Calculated properties

trigonal GeC3Cl in P-3m1; DFT-r2SCAN; volume per atom 18.4 Å³ per atom
orthorhombic Ti2Ta2O9 in Cmmm; DFT-HSE06; volume per atom 12.6 Å³ per atom
trigonal YZr2N3 in P-3m1; DFT-r2SCAN; volume per atom 12.8 Å³ per atom
tetragonal KNa3Mg2Si2S8 in P422; r2SCAN+rVV10; volume per atom 20.9 Å³ per atom
orthorhombic W5Ir2B14 in Pmmn; DFT-r2SCAN; volume per atom 9.4 Å³ per atom
tetragonal Pb5SeS4 in I4/m; DFT-r2SCAN; volume per atom 27.2 Å³ per atom
orthorhombic tin(IV) pyrophosphate (SnP2O7) in P2_12_12_1; DFT-HSE06; volume per atom 14.0 Å³ per atom; vs lab value: SnP2O7 (Pa-3): volume 14.04 Å³/atom (diffraction)
tetragonal Pt2ThSe4 in P4_2/mmc; DFT-r2SCAN; volume per atom 24.5 Å³ per atom
cubic dicobalt phosphide (Co2P) in Fm-3m; DFT-r2SCAN; volume per atom 11.1 Å³ per atom; vs lab value: Co2P (Pnma): volume 10.92 Å³/atom (diffraction)
Ba3Bi4 in P213; r2SCAN+rVV10; volume per atom 41.6 Å³ per atom
rhombohedral As2Te2Se in R-3m; r2SCAN+rVV10; volume per atom 26.7 Å³ per atom
orthorhombic YSb3Se6 in Pmn2_1; DFT-r2SCAN; volume per atom 27.9 Å³ per atom
tetragonal CaCdO2 in P4/mmm; DFT-r2SCAN; volume per atom 13.3 Å³ per atom
tetragonal TlBiW2O8 in I-4; r2SCAN+rVV10; volume per atom 14.6 Å³ per atom
tetragonal barium metaniobate (BaNb2O6) in P4/mmm; DFT-r2SCAN; volume per atom 14.2 Å³ per atom; vs lab value: BaNb2O6 (P21/c): volume 13.86 Å³/atom (diffraction)
triclinic SmHgW2O8 in P-1; r2SCAN+rVV10; volume per atom 15.0 Å³ per atom